crystal	space group	system	functional	remark	computed least direct gap [eV]	observed
double perovskite Cs2NaBiCl6	-	r2SCAN+rVV10 optimized structure	QSGW	-	7.16	-
Na2In2SiS6	Cc, No. 9	r2SCAN-optimized structure	QSGW	-	4.84	band gap 3.27 eV (monoclinic)
garnet-type Co3Al2Si3O12	-	-	PBE+U	-	3.16	-
Cu2CdSiS4	Pmn21, No. 31	r2SCAN-optimized structure	PBE0	-	3.02	band gap 2.45 eV (orthorhombic)
B4C	Cm, No. 8	r2SCAN-optimized structure	G0W0@PBE	-	4.27	B4C (R-3m): band gap 2.09 eV (optical measurements)
SbF3	Ama2, No. 40	-	SCAN	-	5.48	-
Ba(IO3)2·H2O	C2/c, No. 15	-	PBE+D3	-	3.67	-
wurtz-stannite Li2CdGeS4	-	r2SCAN-optimized structure	G0W0@r2SCAN	-	4.13	optical gap 3.1 eV (diffuse-reflectance spectroscopy)
Ca5(BO3)3F	Cm, No. 8	-	vdW-DF-cx	-	4.44	-
K2CuNbS4	Fddd, No. 70	r2SCAN+rVV10 optimized structure	an optimally tuned hybrid with spin-orbit coupling	-	3.88	-
TlBiTe2	R-3m	-	HSE	-	0.79	-
PbBiO2Cl	Cmcm, No. 63	r2SCAN-optimized structure	HISS	-	3.55	optical gap 2.45 eV (at an unstated temperature, by diffuse reflectance, on a powder)
rock salt LiCl	Fm-3m, No. 225	-	HSE	-	7.76	band gap 9.5 eV (rock-salt, approximate)
vacancy-ordered double perovskite Cs2TeBr6	-	-	vdW-DF2	-	2.04	-
Li2SO4·H2O	P21, No. 4	-	HSEsol	-	7.71	-
ZrTe3O8	Ia-3, No. 206	-	r2SCAN0	-	6.26	-
orthorhombic Sb2Se3	Pnma	-	HSE	-	1.55	smallest direct gap 1.17 eV (orthorhombic, 298 K)
NdPO4	P21/c, No. 14	-	revPBE	4f levels left out	5.69	-
Rb4Ge(P2S6)2	C2/c, No. 15	-	BLYP	-	2.05	-
K2PdSe10	Pbam, No. 55	-	vdW-DF2	-	0.67	-
Gd-211 (BaGd2CuO5)	-	-	revPBE+D3	-	0.97	-
rock-salt NaCl	Fm-3m	-	BEEF-vdW	-	5.24	band gap 8.5 eV (NaCl type)
Tl3TaS4	I-43m	on the r2SCAN+rVV10 structure	QSGW with the vertex	-	3.80	band gap 2.7 eV (optical absorption edge)
rock salt SrSe	-	r2SCAN+rVV10 optimized structure	PBE0	-	4.40	smallest direct gap 4.47 eV (NaCl structure, 2 K, at X)
SbTeI	C2/m	on the r2SCAN+rVV10 structure	evGW0	-	1.88	-
ErBiW2O9	Pnma, No. 62	-	optB86b-vdW	4f levels left out	3.03	-
Rb2AgVS4	Fddd, No. 70	-	HSEsol	-	2.51	-
half-Heusler LiCdP	F-43m	-	RPBE	-	0.59	band gap 1.3 eV (half-Heusler)
pyrochlore AgSbO3	-	r2SCAN-optimized structure	LC-ωPBE	-	7.64	optical gap 2.3 eV (at room temperature, by spectroscopic ellipsometry, on a polished pressed pellet)
cubic BaZrO3	-	-	HSEsol	-	4.94	smallest direct gap 4.86 eV (cubic perovskite, UV-visible transmittance)
mullite-type PbAlO(BO3)	-	-	HSE	-	4.29	-
scheelite-type CaMoO4	I41/a, No. 88	r2SCAN-optimized structure	G0W0@PBE	-	5.60	band gap 3.87 eV (powder, optical band gap)